Computed values

* In3VO6 (R-3): r2SCAN net moment 0.20 μB per atom
* strontium bismuth oxide (SrBi₅O₉) (P1): r2SCAN+rVV10 net moment 0.00 μB per atom
* Ba-Ag-Au compound Ba₆Ag₃Au (P2₁/m): r2SCAN net moment 0.06 μB per atom
* charge-ordered BaYCo₂O₅: r2SCAN net moment 0.00 μB per atom
* Na3NpI7 (Cm): r2SCAN+rVV10 net moment 0.00 μB per atom
* A-site-ordered perovskite BaLaCo2O6 (P4/mmm): r2SCAN+U net moment 0.00 μB per atom [measured: saturation moment per atom 0.4 μB (5 K, SQUID magnetometry)]
* rhombohedral CoZrF6 (R-3): r2SCAN+U net moment 0.00 μB per atom
* gadolinium zirconium oxide (Gd₄Zr₃O₁₂) (P1̄): r2SCAN net moment 0.00 μB per atom
* 2H-VS₂: r2SCAN+rVV10 net moment 0.00 μB per atom
* calcium iron chloride (CaFe₂Cl₆) (C2/m): r2SCAN+U+rVV10 net moment 0.00 μB per atom
* barium manganese oxide (BaMn₄O₈) (I4/m): r2SCAN net moment 0.00 μB per atom
* NiPdF6 (R-3): r2SCAN+U net moment 0.25 μB per atom [measured: saturation moment per atom 0.177 μB (LiSbF6 type, 4.2 K, magnetization vs 1/H)]
* patronite VS4 (C2/c): r2SCAN+rVV10 net moment 0.00 μB per atom
* Ba2Sc2P2O (I4/mmm): r2SCAN+rVV10 net moment 0.10 μB per atom
* yttrium manganese oxide (YMn₂O₅) (Pbam): r2SCAN+U net moment 0.00 μB per atom
* LiNbO3-type MnSnO₃: r2SCAN+U net moment 0.00 μB per atom
* C₁₆H₁₇CuNO₄S (P1̄): r2SCAN+rVV10 net moment 0.00 μB per atom
* scandium chromium carbide (Sc₂CrC₃) (Pbam): r2SCAN net moment 0.18 μB per atom
* cobalt manganese oxide (CoMn₂O₆) (P3̄1m): r2SCAN+U+rVV10 net moment 0.78 μB per atom
* MoCr2MnAl2 (P4mm): r2SCAN net moment 0.19 μB per atom
* EuCl2·2H2O (C2/c): r2SCAN+rVV10 net moment 0.78 μB per atom
* Heusler Co₂MnGe: r2SCAN net moment 1.25 μB per atom [measured: saturation moment per atom 1.272 μB (polycrystal, saturation magnetisation from M-H loops at 5 K)]
* 6H-Ba₃YIr₂O₉: r2SCAN net moment 0.06 μB per atom
* BiCoO(AsO₄) (P1̄): r2SCAN+U net moment 0.00 μB per atom
* GaV2O6 (Cm): r2SCAN+U net moment 0.11 μB per atom
* magnesium tungsten oxide (Mg₄W₂O₉) (C2/c): r2SCAN+U net moment 0.13 μB per atom
* Sr₃Cu₂Fe₂O₅S₂ (I4/mmm): r2SCAN net moment 0.00 μB per atom
* IrCl₆F₂ (P2₁/c): r2SCAN+rVV10 net moment 0.00 μB per atom
* EuGa2I6 (R3): r2SCAN+rVV10 net moment 0.78 μB per atom
* C16H6Cu2N16 (P21/c): r2SCAN+rVV10 net moment 0.00 μB per atom
* strontium niobium selenide (SrNb₅Se₈) (C2/m): r2SCAN net moment 0.00 μB per atom
* CrSeS (P-3m1): r2SCAN+rVV10 net moment 0.00 μB per atom